At the r²SCAN+D3(BJ) level, Sn3Se4Te2 in P3m1 (remark: without LO-TO splitting) shows a top zone-centre optical mode of 243 cm⁻¹.
According to LAK, tetragonal Sb3O4Br in P4/mmm, tetragonal has a cell volume per atom of 17.4 A^3/atom.
At the DFT-r2SCAN level, tetragonal Sc4HfTiIn6 intermetallic in I4/mmm, tetragonal (remark: doubtful: two programs disagree under PBEsol) shows a total magnetic moment per atom of 0.28 μB/atom.
According to SevenNet-0 (machine-learned potential), orthorhombic Y2Fe2Ga intermetallic in Immm, orthorhombic (remark: doubtful: it relaxed to a cell whose proportions differ from the given one's by over 8%) has an arithmetic mean of the Voigt and Reuss shear moduli of 23.07 GPa, a Young's modulus (Voigt–Reuss–Hill average) of 63.19 GPa, a ν (Hill average) of 0.370, a speed of sound (longitudinal, polycrystalline) of 4.169 km s⁻¹, a transverse sound velocity v_t of the polycrystalline aggregate of 1.895 km s⁻¹ and an elastic Debye temperature θ_D of 240.2 K.
According to DFT-HSE06, orthorhombic lanthanum indium germanide (La2In3Ge) in Pmm2, orthorhombic (remark: doubtful) has a N(E) within ~0.2 eV of E_F of 0.379 states/eV per atom.
According to DFT-HSE06, monoclinic HgCdZn2S3Se in Pm, monoclinic (+1.2% equibiaxial strain in (001)) has a longest Cd bond length in the first coordination shell of 2.574 Å and an out-of-plane strain normal to (001) of -1.114 %.
At the SCAN level, tetragonal tin molybdenum oxide (SnMoO4) in I41md, tetragonal (remark: not the ground state) shows a total magnetic moment per atom of 0.33 μB/atom.
At the DFT-r2SCAN level, monoclinic Mg2CoZn2Hg intermetallic in C2/m, monoclinic shows a cell volume per atom of 16.3 A^3/atom.
According to DFT-HSE06, monoclinic ordered In0.75Al0.25Sb in Pm, monoclinic (lattice parameters set to Ga3AlSb4 values) has a calculated minimum vertical band gap of 1.260 eV.
According to DFT (LDA), tetragonal CuAg2Al intermetallic in I4/mmm, tetragonal has a cell volume per atom of 14.4 A^3/atom.
According to PET-OMat-S (machine-learned potential), cubic calcium zirconium selenide (Ca6ZrSe8) in Fm-3m, cubic (+2.4% equibiaxial strain in (111)) has a strain energy of 7.631 meV per atom and a mean in-plane stress σ_∥ (positive = tensile) of 1.800 GPa.
At the DFT-PBEsol level, tetragonal NbIrCo2 intermetallic in P4/mmm, tetragonal (-1.6% equibiaxial strain in (110)) shows a cell volume per atom of 12.4 A^3/atom.
According to DFT-r2SCAN, tetragonal strontium lanthanum silver fluoride (Sr2LaAgF8) in I4/mmm, tetragonal has a formation enthalpy of -3.79 eV/atom.
According to r²SCAN+rVV10, orthorhombic distrontium titanate in Pbam, orthorhombic (lattice parameters set to Sr2HfO4 values) has a calculated energy band gap of 2.98 eV. When unstrained Sr2TiO4 (I4/mmm) is measured, the band gap is 3.52 eV (powder, 295 K, diffuse reflectance).
According to DFT-PBEsol, VIrO4 in Cmmm has a total magnetic moment per atom of 0.10 μB/atom.
According to rMS-RPBEl, tetragonal CaMg2Cu3 intermetallic in P4/mmm, tetragonal has a cell volume per atom of 18.2 A^3/atom.
According to r²SCAN+D3(BJ)-ATM, tetragonal cesium sodium palladium hydride (CsNaPdH2) in I4mm, tetragonal (+1.5% equibiaxial strain in (001)) (remark: without LO-TO splitting) has a top zone-centre optical mode of 1775 cm⁻¹.
According to DFT-r2SCAN, cubic potassium orthotungstate in Fd-3m, cubic (remark: without LO-TO splitting) has a top zone-centre optical mode of 934 cm⁻¹. In experiments on K2WO4 (C2/m), the highest zone-centre phonon is 927 cm⁻¹ (powder, Raman spectroscopy).
According to GFN1-xTB (tight binding), tetragonal GaInAsP in P-4m2, tetragonal (ε = +1.5% along [001], all other strain components zero) (remark: without LO-TO splitting) has a top zone-centre optical mode of 342 cm⁻¹.
At the DFT-r2SCAN level, rhombohedral Cd2Li2PSb in R3m, rhombohedral shows a bulk elastic modulus of 49 GPa.
At the DFT-PBEsol level, BaCuAl2 in R-3m (on the lattice of BaPtAl2) (remark: doubtful) shows a Drude plasma frequency for light polarized in the basal plane of 5.008 eV and an intraband plasma frequency ω_p (E ∥ c) of 3.153 eV.
According to DFT (LDA), tetragonal zinc aluminum tin antimonide (ZnAl2SnSb4) in I-42m, tetragonal (remark: doubtful: it includes the strain energy of another functional's geometry) has a formation enthalpy of -0.08 eV/atom.
At the vdW-DF2 level, NiAs-type titanium monosulphide (strained +1.5% in shear between [11-20] and [1-100]) shows a calculated energy band gap of 0.00 eV.
According to DFT-PBEsol, AlGaNP in P1 (+2.25% uniaxial strain along [100]) (remark: without LO-TO splitting) has a top zone-centre optical mode of 657 cm⁻¹.